[GLLB-SC] Rb2Sc2F4Br3Cl [I4mm], -1.5% biaxial strain in the (001) plane: computed smallest direct gap = 6.484 eV
[HISS] SrZnAsI [No. 166]: computed smallest direct gap = 1.517 eV
[r2SCAN+D3(BJ)] Al5PAsSb3 [Imm2]: computed smallest direct gap = 1.264 eV
[DD-r2SCANH] Cs2AgF3 [No. 71]: computed smallest direct gap = 6.503 eV
[DFT-HSE06] B2AsN [No. 115], biaxial ε∥ = +0.5%, (001) plane: computed smallest direct gap = 0.666 eV, energy relative to the unstrained cell = 0.695 meV/atom, mean in-plane stress, positive in tension = 2.326 GPa
[DFT (LDA)] MgZn4SSe4 [No. 160], pressurized to 1.5 GPa: computed smallest direct gap = 1.606 eV
[vdW-DF2] ScAl3N4 [No. 6], biaxial ε∥ = +2%, (100) plane: computed smallest direct gap = 3.364 eV
[DD-r2SCANH] CaSc2Se4 [No. 97]: computed smallest direct gap = 2.574 eV
[DFT-PBEsol] chalcopyrite ZnSiP2 [No. 122], biaxial ε∥ = +2%, (100) plane: computed smallest direct gap = 1.272 eV; vs experiment: unstrained ZnSiP2 (I-42d): smallest direct gap 3.03 eV (80 K, thermoreflection)
[DFT-HSE06] Mg2Sc2MoWO8 [No. 12] (remark: not the ground state): computed smallest direct gap = 1.951 eV, largest spin moment on one atom = 1.709 μB
[DFT (LDA)] Sr3PbTe4 [No. 123]: computed smallest direct gap = 1.227 eV
[DFT-r2SCAN] As2OSeS [P1], -1.6% biaxial strain in the (010) plane: computed smallest direct gap = 1.129 eV
[DFT-HSE06] Heusler TaRu2Al (remark: doubtful): computed smallest direct gap = 0.911 eV
[r2SCAN+D3(BJ)-ATM] Cu2SnBr6 [No. 148], pressurized to 2 GPa: computed smallest direct gap = 0.545 eV
[r2SCAN0] Mg2Si [Fm-3m]: computed smallest direct gap = 3.554 eV; vs experiment: smallest direct gap 2.17 eV (roughly, at 77 K, by reflectivity)
[GW (G0W0 from r2SCAN)] ZnSiO3 [No. 72]: computed smallest direct gap = 6.564 eV
[vdW-DF-cx] NaS [No. 12]: computed smallest direct gap = 1.297 eV
[DFT-HSE06] Cd2Zn3Se4Te [No. 44], lattice parameters set to Mg2Zn3Se4Te values: computed smallest direct gap = 1.630 eV
[DFT-HSE06] CsAgBr2 [No. 129]: computed smallest direct gap = 3.559 eV
[DFT-HSE06] Hf2GeN4 [I-42d], -2.4% uniaxial strain along [001]: computed smallest direct gap = 2.653 eV, energy relative to the unstrained cell = 6.489 meV/atom, uniaxial stress, positive in tension = -6.975 GPa
[DFT-HSE06] Mg3CdHg2S6 [No. 12]: computed smallest direct gap = 2.783 eV
[r2SCAN+D3(BJ)-ATM] CuAlSe2 [No. 84]: computed smallest direct gap = 3.087 eV; vs experiment: CuAlSe2 (chalcopyrite, I-42d): band gap 2.7 eV (298 K)
[vdW-DF2] CdZn3Se4 [No. 6]: computed smallest direct gap = 0.321 eV; vs experiment: CdZn3Se4 (alloy, F-43m): band gap 2.46 eV (film, 15 K, photoluminescence)
[rev-vdW-DF2] YWN3 [Pmc21]: computed smallest direct gap = 1.983 eV
[HSE06+D3(BJ)] PtS2 [No. 186]: computed smallest direct gap = 1.917 eV
[r2SCANh] ZnGeO3 [No. 38], [010] axis strained uniaxially by +2.4%: computed smallest direct gap = 3.000 eV
[DFT-HSE06] Mg6GeO8 [Fm-3m], at 12 GPa: computed smallest direct gap = 6.703 eV
[DFT-PBEsol] La2LuAlO6 [P21/c], on the lattice of La2LuScO6: computed smallest direct gap = 4.193 eV
[DFT-HSE06] Na2LiTaS4 [No. 111], [100] axis strained uniaxially by +2%: computed smallest direct gap = 4.307 eV, energy relative to the unstrained cell = 1.101 meV/atom, uniaxial stress, positive in tension = 0.475 GPa
[DFT-HSE06] BaYAgSSe2 [No. 63]: computed smallest direct gap = 2.660 eV
[DFT-HSE06] hexagonal Na3Sb [P63/mmc]: computed smallest direct gap = 1.088 eV; vs experiment: band gap 1.1 eV (α)
[DFT-HSE06] KNa2BN2 [No. 139]: computed smallest direct gap = 3.469 eV